DFT results

Q: What does r2SCAN meta-GGA give for half-Heusler MnPtSn (F-43m, #216)?
A: The density of states within about 0.2 eV of the Fermi level is 0.550 states/eV per atom, the mean Fermi velocity is 6.768 10⁵ m/s, the spin polarisation near the Fermi level is -22.73 % and the largest spin moment on one atom is 4.078 μB.
As measured, it has an ordered moment of 3.52 μB (cubic half-Heusler, for Mn, 2 K, powder neutron diffraction).

Q: What does GGA-PBEsol give for Ba2ZrTiO6 (Amm2, #38)?
A: The density is 6.120 g/cm³, the mean distance to the nearest neighbour is 2.125 Å, the lattice constant a is 8.083 Å, the lattice constant b is 5.834 Å, the lattice constant c is 5.866 Å and the mean distance from the Zr site to its 6 nearest neighbours is 2.081 Å.

Task: estimate the GGA-PBE result for TaRuIrCo (Pmmm, #47).
Answer: density of states within about 0.2 eV of the Fermi level 0.806 states/eV per atom and mean Fermi velocity 4.034 10⁵ m/s

Task: estimate the GFN1-xTB (tight binding) result for open-framework silicon (Si24).
Answer: theoretical band gap 0.47 eV
In experiments on it, the band gap is 1.3 eV (orthorhombic o-Si24 (CAS zeolite type), quasidirect, approximate).

Task: estimate the r2SCAN+rVV10 result for MoReS4 (P-6m2, #187) (at 2 GPa).
Answer: density of states within about 0.2 eV of the Fermi level 0.503 states/eV per atom

Task: estimate the r2SCAN meta-GGA result for Pt2GeSi (Pmn21, #31) (+1% biaxial strain in the (010) plane).
Answer: theoretical band gap 0.00 eV

Q: What does DFT-LDA give for Co7Ni (Pmm2, #25)?
A: The density of states within about 0.2 eV of the Fermi level is 0.857 states/eV per atom, the spin polarisation near the Fermi level is -59.27 % and the largest spin moment on one atom is 1.617 μB.

Task: estimate the SevenNet-l3i5 (machine-learned potential) result for TaWC2 (P4/mmm, #123) (-1.2% biaxial strain in the (001) plane).
Answer: lowest optical phonon at the zone centre (negative if imaginary) -85.35 cm⁻¹

Task: estimate the r2SCAN meta-GGA result for Nb5CN4 (R-3m) (at 10 GPa).
Answer: theoretical band gap 0.00 eV

Q: What does DFT-LDA give for D022 hafnium trialuminide (I4/mmm, #139)?
A: The density of states within about 0.2 eV of the Fermi level is 0.327 states/eV per atom and the mean Fermi velocity is 6.331 10⁵ m/s.

Q: What does GGA-PBE give for TiNbSi4 (Amm2, #38) (remark: doubtful: it includes the strain energy of another functional's geometry)?
A: The formation energy is -0.46 eV/atom.

Q: What does PET-OMat-S (machine-learned potential) give for InGaSb2 (P3m1, #156)?
A: The formation energy is -0.10 eV/atom.

Task: estimate the GGA-PBE result for Zn2PCl (P-4m2, #115) (remark: without LO-TO splitting).
Answer: highest zone-center phonon frequency 351 cm-1

Q: What does HSE06 hybrid DFT give for PSbO4 (Cmmm, #65)?
A: The theoretical band gap is 0.00 eV.

Task: estimate the TPSS result for GeSiO4 (P21, #4) (-3.6% biaxial strain in the (100) plane).
Answer: mean electron effective mass 0.57 m_e

Task: estimate the EAM (force field) result for copper (Im-3m, #229).
Answer: Poisson's ratio (Hill average) 0.384
Measurements on Cu (fcc, Fm-3m) find a Poisson's ratio of 0.34 (298 K).

Q: What does r2SCAN meta-GGA give for Zn4SnSiO8 (I-4)?
A: The volume is 12.4 Å³/atom.

Task: estimate the GGA-PBE result for Fe6CuNi (P4/mmm, #123).
Answer: theoretical band gap 0.00 eV

Task: estimate the GGA-PBEsol result for Cs2LiInI6 (P4/mmm, #123) (on the lattice of Cs2LiGaI6).
Answer: density of states within about 0.2 eV of the Fermi level 0.188 states/eV per atom

Q: What does PET-OMAD-S (machine-learned potential) give for Ti2CSn MAX phase?
A: The volume is 14.5 Å³/atom.

Task: estimate the DFT-LDA result for lonsdaleite (C) (P63/mmc) (at 6 GPa).
Answer: volume 5.6 Å³/atom
Experimentally, C (P63/mmc) at ambient pressure has a volume of 5.66 Å³/atom (diffraction).

Q: What does GGA-PBE give for AlB2-type hafnium diboride (P6/mmm, #191)?
A: The bulk modulus is 249 GPa.
Measurements on HfB2 (P6/mmm) find a bulk modulus of 210 GPa (298 K, derived from measured Young's and shear moduli; common value for TiB2, ZrB2 and HfB2).

Q: What does PBE+U give for K3CoO3 (C2/m, #12)?
A: The formation energy is -1.55 eV/atom.

Task: estimate the SevenNet-0 (machine-learned potential) result for IrCo3Si4 (R3, #146) (+2% uniaxial strain along [0001]).
Answer: volume 11.7 Å³/atom